| Compound | Space group | System | observed | Functional | Remark | Result |
|---|---|---|---|---|---|---|
| MgAgCuIn | F$\bar{4}$3m | (110) slab, slab thickness = 4.6 Å | - | r²SCAN | - | surface energy σ 0.8 J/m^2 |
| SrPdAg$_4$ | F$\bar{4}$3m | - | - | r²SCAN | - | cell parameter a 7.843 Å |
| Ta3Cr8Ga | P3m1 | Mo substituting for Cr (site 2 of 4), 1 in 24 | - | HSE06 | - | mean density of states in a window of roughly ±0.4 eV centred on E$_F$ 0.457 states/eV per atom |
| ordered Hf$_{0.75}$Zr$_{0.25}$S$_2$ | R$\bar{3}$m | - | - | SevenNet-l3i5+D3(BJ) (machine-learned potential) | - | enthalpy of mixing ΔH$_{mix}$ from the R$\bar{3}$m end members HfS$_2$ and ZrS$_2$ 0.800 meV/atom |
| YCo$_2$Zn | R3m | (11$\bar{2}$0) slab, slab thickness = 8.0 Å | - | LDA | - | mean density of states in a window of roughly ±0.2 eV centred on E$_F$ 1.200 states/eV per atom; spin polarisation of the electronic states near the Fermi level -36.82 %; maximum local spin moment 1.137 μ_B |
| HfTaB$_4$ | P6/mmm | Zr$_\text{Hf}$ defect, 1 of 4 replaced | - | r2SCAN+rVV10 | - | substitution energy 0.0 eV |
| WRhPt | I4mm | (110) slab, slab thickness = 7.8 Å | - | PBEsol | - | WF 5.1 eV |
| SrGaBi | Pnma | (010) slab, slab thickness = 9.7 Å | - | HISS+SOC | - | electron affinity (EA) 3.6 eV |
| ScVO$_4$ | P2/c | (010) slab, slab thickness = 5.2 Å | - | HISS | - | E$_{vac}$ − E$_{VBM}$ 9.6 eV |
| CuO | I4/m | Fe$_\text{Cu}$ defect, 1 of 16 replaced | - | r²SCAN | doubtful: the cells may be in different spin or electronic states, so their differences needn't come from the stated change | mean density of states in a window of roughly ±0.4 eV centred on E$_F$ 0.278 states/eV per atom |
| AgIn5S4Se4 | P-42m | As substituting for Se, 1 in 8 | - | r2SCAN+D3(BJ)-ATM | doubtful: it includes the strain energy of another functional's geometry | substitution energy 1.5 eV |
| BaV$_3$O$_8$ | P2$_1$/m | - | - | HSE12 | doubtful | computed largest energy gap near the Fermi level 3.755 eV |
| SbSeO | - | S$_\text{Sb}$ defect in a sheet, 1 of 10 replaced | - | PBEsol | doubtful | electron affinity (EA) 4.4 eV |
| AuAg$_2$GeSe$_4$ | I$\bar{4}$ | - | - | PBEsol | - | mean density of states in a window of roughly ±0.4 eV centred on E$_F$ 0.474 states/eV per atom |
| ordered Cd$_{0.5}$Mg$_{0.125}$Hg$_{0.125}$Zn$_{0.25}$Te | Imm2 | - | - | HSE06 | - | calculated density 5.665 g/cm³; mean nearest-neighbor separation 2.745 Å; cell parameter a 9.092 Å; lattice parameter b 9.119 Å; c 12.91 Å; average nearest-neighbor distance around Hg (CN = 4) 2.822 Å |
| TiVO$_4$ | I4$_1$md | - | - | TM | - | mean density of states in a window of roughly ±0.4 eV centred on E$_F$ 0.284 states/eV per atom; spin polarisation of the electronic states near the Fermi level 96.41 %; maximum local spin moment 0.991 μ_B |
| AgBF$_5$ | P4/n | - | - | PBEsol | - | E$_f$ -2.1 eV/atom |
| CuCd2GaS4 | Cm | (010) surface, 7.8 Å film | - | HSE03 | - | computed E$_g$^dir 1.970 eV |
| AlSiO$_3$ | P$\bar{3}$1m | (10$\bar{1}$0) slab, slab thickness = 12.3 Å | - | r²SCAN | - | E$_{vac}$ − E$_{VBM}$ 6.1 eV |
| Ti3AuAl2 | Cmmm | (100) surface, 3.9 Å film | - | PBEsol | - | mean density of states in a window of roughly ±0.2 eV centred on E$_F$ 2.118 states/eV per atom |
| MoCS | Cmc2$_1$ | - | - | r²SCAN | - | mean density of states in a window of roughly ±0.4 eV centred on E$_F$ 0.208 states/eV per atom |
| Pt2Al3 | P-3m1 | Hf substituting for Al (6-fold site), 1 in 18 | - | MVS | - | mean density of states in a window of roughly ±0.4 eV centred on E$_F$ 0.213 states/eV per atom |
| Rh2Ga2Ge | P-3m1 | neutral Rh-on-Ge antisite, 30-atom cell | - | r²SCAN | - | mean density of states in a window of roughly ±0.4 eV centred on E$_F$ 0.505 states/eV per atom |
| SrMgGe$_3$ | Cmcm | - | - | r²SCAN | - | mean density of states in a window of roughly ±0.2 eV centred on E$_F$ 0.290 states/eV per atom |
| MgY$_2$O$_4$ | Imma | neutral Va$_\text{Mg}$ defect, simulation box of 28 atoms | - | r²SCAN | - | total magnetic moment per cell 2 μ_B; maximum local spin moment 0.463 μ_B |
| Mg$_6$MnO$_8$ | Fm$\bar{3}$m | - | - | HSE12 | - | computed largest energy gap near the Fermi level 4.639 eV; computed ε(lowest unoccupied) − ε(highest occupied) 4.639 eV; maximum local spin moment 2.841 μ_B |
| chalcopyrite MgSiAs$_2$ | - | - | a = 5.908, c = 10.6 Å | HSE06 | - | cell parameter a 5.910 Å; c 10.69 Å; calculated density 3.599 g/cm³; mean nearest-neighbor separation 2.421 Å; average nearest-neighbor distance around Si (CN = 4) 2.356 Å |
| TaW3S7Se | Pm | neutral Cu interstitial, 24-atom cell | - | BEEF-vdW | - | mean density of states in a window of roughly ±0.4 eV centred on E$_F$ 0.138 states/eV per atom |
| Pt4S3Se5 | - | sheet | - | HSE06 | doubtful | E$_{vac}$ − E$_{VBM}$ 6.2 eV |
| Sc$_3$FeC$_3$ | Cmcm | Mo$_\text{Fe}$ defect, 1 of 4 replaced | - | HSE06 | - | mean density of states in a window of roughly ±0.4 eV centred on E$_F$ 0.193 states/eV per atom; spin polarisation of the electronic states near the Fermi level 46.56 %; total magnetic moment per cell 9.988 μ_B; maximum local spin moment 2.835 μ_B |
| Pt$_2$CuAgBi$_4$ | P2/m | - | - | r²SCAN | - | mean density of states in a window of roughly ±0.4 eV centred on E$_F$ 0.374 states/eV per atom; enthalpy of mixing ΔH$_{mix}$ from the P$\bar{3}$m1 end members PtAgBi$_2$ and PtCuBi$_2$ 15.09 meV/atom |
| Pt2NiCuAl6 | Cm | - | - | SevenNet-0 (machine-learned potential) | without LO-TO splitting | highest Γ-point phonon frequency 350 cm^-1 |